{"compound": "Ta-Zn compound TaZn2", "space_group": "Fd-3m", "system": "-1% strain applied along the [111] axis", "method": "r²SCAN+SOC", "V/N [Å3/atom]": 14.4}
{"compound": "MgNiTe4 (magnesium nickel telluride)", "space_group": "P21/c", "method": "SevenNet-0 (machine-learned potential)", "V/N [Å3/atom]": 25.4}
{"compound": "KAgAl2F8", "space_group": "Cmmm", "method": "GGA-PBEsol", "calculated Eg [eV]": 3.14}
{"compound": "InAl2As3 (indium aluminum arsenide)", "space_group": "P3m1", "method": "GGA-PBE", "calculated Eg [eV]": 1.00}
{"compound": "CsAuBr2Cl", "space_group": "Cm", "system": "+2% biaxial strain in the (100) plane", "method": "GGA-PBEsol", "hole conductivity effective mass (directional harmonic mean) [m_0]": 0.146, "strain energy per atom [meV per atom]": 1.931, "average of the two in-plane principal stresses (tension taken as positive) [GPa]": 0.509}
{"compound": "TaIrO4", "space_group": "Cmmm", "method": "GGA-PBE", "average DOS within approximately ±0.2 eV of the Fermi level [states/eV per atom]": 0.248}
{"compound": "rutile TiO2", "space_group": "P42/mnm", "system": "+3% biaxial strain in the (001) plane, other dimensions held", "method": "GFN1-xTB (tight binding)", "remark": "doubtful", "conduction-band effective mass [m_0]": 1.25, "observed": "unstrained TiO2 (anatase, I41/amd): electron mass 1 m_e (smallest effective mass, slightly oxygen-deficient)"}
{"compound": "W2Se3Te", "system": "2D slab, in-plane uniaxial ε = +2.25%, ⊥ shortest lattice translation", "method": "GGA-PBE", "remark": "doubtful", "ionization energy [eV]": 5.20}
{"compound": "Co-Mo compound CoMo", "space_group": "R-3m", "method": "SCAN", "remark": "not the ground state", "average DOS within approximately ±0.2 eV of the Fermi level [states/eV per atom]": 0.762, "⟨vF⟩ [10⁵ m/s]": 5.329, "spin polarisation near the Fermi level [%]": 1.26, "highest spin moment of any atom [μ_B]": 1.605}
{"compound": "KLiNb2S6 (potassium lithium niobium sulfide)", "space_group": "R32", "method": "GGA-PBEsol", "formation enthalpy [eV per atom]": -0.94}
{"compound": "dicalcium ruthenate", "space_group": "Cmce", "method": "GGA-PBEsol", "remark": "doubtful", "V/N [Å3/atom]": 12.2, "observed": "Ca2RuO4 (Pbca): volume 12.69 Å³/atom (diffraction)"}
{"compound": "cryolite-type trisodium yttrium hexafluoride", "space_group": "P21/c", "method": "PET-MAD-S 1.6 (machine-learned potential)", "compression modulus [GPa]": 40}
{"compound": "CrTi3MoN5", "space_group": "I4mm", "system": "on the lattice of CrTi3ZrN5", "method": "AM05", "average DOS within approximately ±0.2 eV of the Fermi level [states/eV per atom]": 0.470, "spin polarisation near the Fermi level [%]": -3.90, "highest spin moment of any atom [μ_B]": 2.365}
{"compound": "Cd4Hg2Se5Te", "space_group": "P3m1", "method": "HSE", "calculated Eg [eV]": 0.21}
{"compound": "Mg3Sb2P4", "space_group": "P-43m", "system": "+3.6% biaxial strain in the (001) plane, other dimensions held", "method": "GGA-PBE", "calculated Eg [eV]": 0.00}
{"compound": "Zr-Co-Ga compound Zr3Co2Ga6", "space_group": "Pmmn", "method": "GGA-PBE", "calculated Eg sampled on the k-grid (possibly larger than the full-zone gap, set to 0 when less than 0.1 eV) [eV]": 0.00}
{"compound": "Be3HgS3Se", "space_group": "P3m1", "method": "r²SCAN", "elastic stiffness constant C33 [GPa]": 199.8, "elastic stiffness constant C44 [GPa]": 33.35, "Voigt-Reuss-Hill Poisson ratio ν_VRH": 0.277, "speed of sound (longitudinal, polycrystalline) [km/s]": 5.321, "speed of sound (shear waves, polycrystal) [km/s]": 2.957, "elastic-constant Debye temperature TD [K]": 377.3}
{"compound": "LiZrAu2", "space_group": "Fm-3m", "system": "at 2 GPa", "method": "r²SCAN+rVV10", "average DOS within approximately ±0.2 eV of the Fermi level [states/eV per atom]": 0.633, "⟨vF⟩ [10⁵ m/s]": 5.343}
{"compound": "indium(II) selenide", "system": "2D slab, under an in-plane biaxial strain of -1.5%", "method": "MS2", "conduction-band effective mass [m_0]": 0.21}
{"compound": "TiGeO4", "space_group": "P-421m", "system": "with the lattice vectors of HfGeO4", "method": "r²SCAN", "conduction-band effective mass [m_0]": 1.75}
{"compound": "B2 RuTi", "space_group": "Pm-3m", "system": "under 4.5 GPa pressure", "method": "DFT-LDA", "remark": "without LO-TO splitting", "maximum zone-center phonon frequency (no LO-TO splitting) [cm-1]": 243}
{"compound": "Ba2LaRuO6 (barium lanthanum ruthenium oxide)", "space_group": "P-1", "system": "+1% strain applied along the [100] axis", "method": "GGA-PBEsol", "V/N [Å3/atom]": 15.3, "observed": "unstrained Ba2LaRuO6 (P-1): volume 15.59 Å³/atom (diffraction)"}
{"compound": "copper thiogallate", "space_group": "P63/mmc", "method": "GGA-PBEsol", "formation enthalpy [eV per atom]": -0.39}
{"compound": "LaFeSi (lanthanum iron silicide)", "space_group": "P4/nmm", "system": "under 5 GPa pressure", "method": "GGA-PBEsol", "volume change [%]": -6.298}
{"compound": "B2AsSb", "space_group": "P-4m2", "system": "-2% biaxial strain parallel to (001)", "method": "DFT-LDA", "remark": "without LO-TO splitting", "maximum zone-center phonon frequency (no LO-TO splitting) [cm-1]": 708}
{"compound": "Sc-Ni-Sn compound ScNiSn", "space_group": "Pnma", "method": "GGA-PBE", "highest spin moment of any atom [μ_B]": 0.000}
{"compound": "Ti-Mn-Al compound TiMn4Al8", "space_group": "I4/mmm", "method": "MACE-MPA-0 (machine-learned potential)", "formation enthalpy [eV per atom]": -0.31}
{"compound": "O3-type potassium chromite", "method": "r²SCAN", "remark": "not the ground state", "V/N [Å3/atom]": 12.1, "observed": "volume 11.97 Å³/atom (diffraction)"}
{"compound": "SnSSe", "space_group": "P21/m", "system": "+0.8% biaxial strain in the (100) plane", "method": "MACE-MPA-0+D3(BJ) (machine-learned potential)", "V/N [Å3/atom]": 24.1}
{"compound": "Pt3Se4Te2", "space_group": "P-3m1", "system": "P-3m1 ordering, 67% unlike pairs", "method": "PBE+D3(BJ)", "formation enthalpy [eV per atom]": -0.37}
{"compound": "HfTiBr5Cl3", "space_group": "P1", "system": "+3% biaxial strain in the (001) plane, other dimensions held", "method": "PBE+D3(BJ)", "remark": "doubtful", "hole conductivity effective mass (directional harmonic mean) [m_0]": 1.810}
{"compound": "alpha-gallium sesquioxide", "space_group": "R-3c", "method": "HSE06@PBE", "calculated Eg (direct) [eV]": 4.609, "observed": "smallest direct gap 5.3 eV (α (corundum))"}